Calculated properties

[a constant relaxation time in PBEsol with spin-orbit coupling] AlHoSiO (space group No. 129), temperature: 300: intrinsic (undoped) thermoelectric power at 300 K = 44 uV/K
[r2SCAN+U] Gd2NiCoO6 (space group R-3): ρ = 8.12 g/cm3, E_hull (compound itself excluded from the hull) = 28 meV/atom
[r²SCAN] Pd4LaNa (space group No. 216): electrical resistivity due to phonon scattering at 300 K in the direction of highest conductivity, calculated with r²SCAN = 55.49 uOhm cm, ratio of the largest to the smallest principal resistivity calculated with r2SCAN = 1, electrical resistivity due to phonon scattering at 77 K, calculated with Ziman's formula and the r2SCAN functional = 11.71 uOhm cm, phonon-limited (1/ρ)(dρ/dT) at T = 300 K from r2SCAN = 0.344 % per K, r2SCAN Drude scattering time τ at 300 K = 15.9 fs, Drude plasma frequency calculated with r2SCAN = 2.35 eV
[a calculation of effective masses (r2SCAN on HSE06's structure, without spin-orbit coupling)] SrBaO2 (space group No. 166): average hole effective mass (r2SCAN) = 1.94 m_e, m*_DOS,e = 1.22 m_e, effective electron mass mn* in the direction of lowest mass = 0.51 m_e, largest principal value of the conduction-band effective mass tensor = 0.56 m_e, energy separation to the next conduction band at the CBM = 3.40 eV, DOS effective mass md* for holes = 6.76 m_e
[r2SCAN, of the electrons alone, at long wavelengths] TaRb3O4 (space group No. 8): birefringence = 0.010, optical refractive index = 1.603
[HSE06+D3] SnSi (space group No. 186): V/N = 26.1 A^3/atom
[HSE06] IrBaKH6 (space group No. 216): calculated direct band gap = 4.48 eV
[HSE06] NbCs2O3F (space group No. 38): calculated direct band gap = 4.72 eV
[r²SCAN] CdNa2SiO4 (space group No. 31): V/N = 13.6 A^3/atom
[r²SCAN] VCrP (space group Pnma): maximum magnetic moment on an individual atom = 1.75 μ_B, μ_0M_s = 0.00 T, magnitude of the spin polarisation P at the Fermi energy = 0.0 %, lowest energy among non-FM spin configurations, referenced to FM = -5 meV per magnetic atom
[r²SCAN] PbTeO3 (space group No. 160): V/N = 19.8 A^3/atom; vs experiment: PbTeO3 (C2/c): volume 17.46 Å³/atom (295 K, diffraction)
[r2SCAN+rVV10] WS2 (space group No. 157): min. optical phonon freq. = -71 cm⁻¹, highest Γ-point phonon frequency including LO–TO splitting = 459 cm⁻¹
[r2SCAN+rVV10] Ba2AsI (space group No. 166): E_f = -1.76 eV/atom
[r²SCAN] Na2Tl (space group Immm): magnetic moment per atom = 0.00 μB/atom
[r²SCAN] cubic PbRbF3: optical permittivity ε_opt = 2.72
[HSE06] InBa3S4Cl (space group No. 140): calculated energy band gap = 3.85 eV
[HSE06] W3O12B2 (space group No. 8): calculated energy band gap = 3.79 eV
[r2SCAN with independent particles and G0W0's gap, at 285 nm] Ta2CaO6 (space group No. 200): birefringence Δn at 285 nm for a photon energy below the direct gap = 0.000, n at 285 nm (for ħω < direct Eg) = 2.45
[r²SCAN] NbAu2CuS4 (space group No. 111): V/N = 23.9 A^3/atom
[r2SCAN+rVV10] In2MgSe4 (space group No. 82): ρ = 4.80 g/cm3, E_hull (compound itself excluded from the hull) = 11 meV/atom, cohesive energy = 3.47 eV/atom
[r²SCAN] CdPbF6 (space group No. 148): static k value = 6.9
[r²SCAN] Ti2PbCaO6 (space group No. 38): V/N = 12.7 A^3/atom
[r2SCAN+rVV10] Ba2Bi (space group I4/mmm): ρ = 6.04 g/cm3, E_hull (compound itself excluded from the hull) = 20 meV/atom, cohesive energy = 3.34 eV/atom, N(EF) = 0.41 per eV per atom
[HSE06] Sr2GeTeSe3 (space group No. 40): calculated energy band gap = 2.33 eV